Simulation summary

As measured, LaB6 (Pm-3m) has a volume of 10.26 Å³/atom (diffraction).
Q: What does PBE give for LaB6 (Pm-3m)?
A: The volume per atom is 10.2 Å³/atom.